{"compound": "KVCl6", "space_group": "C2/c", "method": "r2SCAN+rVV10", "ρ_calc [g/cm^3]": 2.63, "formation energy with respect to competing phases [meV/atom]": 15, "energy of cohesion [eV per atom]": 3.27}
{"compound": "SrCa3Sb2O", "space_group": "Imm2", "method": "r²SCAN", "ρ_calc [g/cm^3]": 4.07, "formation energy with respect to competing phases [meV/atom]": 92, "energy of cohesion [eV per atom]": 4.07}
{"compound": "BaCa2Au5", "space_group": "Cmmm", "method": "r²SCAN", "formation energy [eV per atom]": -0.76}
{"compound": "KCu3Te2", "space_group": "C2/m", "method": "r2SCAN+rVV10 with independent particles and HSE06's gap, at long wavelengths", "long-wavelength birefringence in the independent-particle approximation": 0.085, "index of refraction n(λ → ∞) at the independent-particle level": 2.97}
{"compound": "monoclinic LiVO3", "space_group": "C2/c", "method": "r²SCAN", "calculated Eg^dir [eV]": 3.54, "observed": "band gap 3.1 eV (powder, 295 K, diffuse reflectance)"}
{"compound": "KRhAs", "space_group": "P4/nmm", "method": "r2SCAN+rVV10", "magnetic moment per atom [μB per atom]": 0.00}
{"compound": "CoNi2ZnN", "space_group": "P4/mmm", "method": "r²SCAN", "formation energy [eV per atom]": -0.14}
{"compound": "Na2ZnNiO4", "space_group": "P2/c", "method": "r²SCAN", "formation energy [eV per atom]": -1.46}
{"compound": "NaTl8", "space_group": "P6/mmm", "method": "r²SCAN", "magnetic moment per atom [μB per atom]": 0.00}
{"compound": "KSbTe2", "space_group": "R-3m", "method": "r²SCAN", "electronic part of the relative permittivity (εel)": 11.83}
{"compound": "Li2HgO2", "space_group": "I4/mmm", "method": "r2SCAN+rVV10", "calculated Kane energy parameter of the lowest vertical band-to-band transition [eV]": 0.00}
{"compound": "BiTi2PS2", "space_group": "R-3m", "method": "r²SCAN", "magnetic moment per atom [μB per atom]": 0.00}